Simulation summary

CoIrMoW (space group Pmmm), (001) in-plane biaxial strain of +2.4%, no out-of-plane cell relaxation by PBEsol (remark: without LO-TO splitting) => maximum zone-center phonon frequency (no LO-TO splitting) 200 cm⁻¹
CaRu2GeAs (space group I4mm), on the lattice of SrRu2GeAs by PBEsol => ρλ along the c-axis 12.82 10⁻¹⁶ Ω m²
wurtzite zinc monosulfide (space group P63mc), -1% biaxial strain parallel to (10-10) by Stillinger-Weber (force field) => mean atomic volume 19.6 Å3/atom [lab value: unstrained ZnS (P63mc): volume = 19.81 Å³/atom (diffraction)]
TiNa2Se3 (space group Imm2), at the lattice parameters of Ag2TiSe3 by r2SCAN => static εr 6.4
Au2TaTi5 (space group P-4m2) by PET-OMat-S (machine-learned potential) (remark: without LO-TO splitting) => maximum zone-center phonon frequency (no LO-TO splitting) 318 cm⁻¹
InTi3 (space group P4/mmm) by r2SCAN => ρab (phonon-limited, 300 K) 31.59 micro-ohm cm, e-ph resistivity at 300 K (I ∥ c) 51.39 micro-ohm cm, EPC constant λ 0.466, electron MFP at 300 K 4.377 nm
Al2Se3 (space group R-3m) by PET-OMat-S+D3(BJ) (machine-learned potential) => formation energy per atom -0.79 eV per atom [lab value: Al2Se3 (monoclinic, Cc): formation enthalpy = -566.9 kJ/mol (298.15 K)]
Ba3SiO (space group Imma) by PBEsol+D3(BJ) (remark: doubtful: it includes the strain energy of another functional's geometry) => formation energy per atom -1.31 eV per atom
SnGeSTe (space group R3m), +2.4% biaxial strain parallel to (0001) by PBEsol => mean atomic volume 25.5 Å3/atom
Cu4La4O4SSe3 (space group P4mm) by PBEsol => mean atomic volume 17.1 Å3/atom
Al2GaBP4 (space group P3m1) by LDA => softest optical mode frequency at q = 0 (negative if unstable) 71.94 cm⁻¹
Cd2AuHf (space group F-43m) by vdW-DF3-opt2 => formation energy per atom -0.18 eV per atom
InPdIrHf (space group F-43m) by PBEsol => formation energy per atom -0.66 eV per atom
Zr2SSeTe2 (space group R3m) by HSE06 (remark: doubtful: it includes the strain energy of another functional's geometry) => formation energy per atom -1.21 eV per atom
beta-elemental tin, (100) in-plane biaxial strain of +2.4%, no out-of-plane cell relaxation by PBEsol+SOC => calculated bandgap energy 0.00 eV [lab value: unstrained Sn (I41/amd): band gap = 0 eV (a metal, no gap)]
Ag2YSi2 (space group Fmmm) by HSE06 => calculated bandgap energy 0.00 eV
AlAgPtCu (space group F-43m) by SevenNet-l3i5 (machine-learned potential) => softest optical mode frequency at q = 0 (negative if unstable) 101.8 cm⁻¹
Ga4TeS3 (space group P3m1) by optB88-vdW => mean atomic volume 25.0 Å3/atom
PtSnO4 (space group P2/m) by LDA => formation energy per atom -1.44 eV per atom
Cs2LiInCl6 (space group P-3m1) by r2SCAN => lattice constant a 7.336 angstrom, c 6.236 angstrom, D_calc 3.430 g/cm3, mean NN distance 2.761 angstrom, average distance from Cs to its 12 nearest neighbors 3.747 angstrom
rhombohedral perovskite praseodymium orthoaluminate by PBEsol => mean atomic volume 10.5 Å3/atom [lab value: volume = 10.78 Å³/atom (diffraction)]
GaY2Sc3N6 (space group P-6m2) by PBEsol => calculated bandgap energy 1.09 eV
InTi2N (space group R3m) by MACE-MPA-0 (machine-learned potential) => formation energy per atom -1.10 eV per atom
W3Ta (space group P4/nmm) by LDA => mean atomic volume 15.8 Å3/atom
hcp metallic silver (space group P63/mmc) by SCAN => mean atomic volume 17.1 Å3/atom [lab value: volume = 17.81 Å³/atom (diffraction)]
CsCl-type CoSi (space group Pm-3m), +1% uniaxial strain along [001], other dimensions held by HSE06 => calculated bandgap energy 0.00 eV
Ti3Hf (space group Cmcm) by HSE06 => N(E) within ~0.2 eV of EF 0.573 states/eV per atom
GaSCl (space group R3m) by r²SCAN+D3(BJ) => calculated smallest direct gap 3.165 eV
LaIn2AuO6 (space group P-1) by r²SCAN0+SOC => calculated bandgap energy 4.69 eV
FeLaGe (space group I41md) by PBEsol (remark: not the ground state) => net magnetization 0.56 Bohr magnetons per atom
SnGe4C (space group I-4m2), at a pressure of 2 GPa by SOGGA => mean atomic volume 19.7 Å3/atom
MoTi3Si2Ge2 (space group Pmm2) by LDA => mean atomic volume 14.7 Å3/atom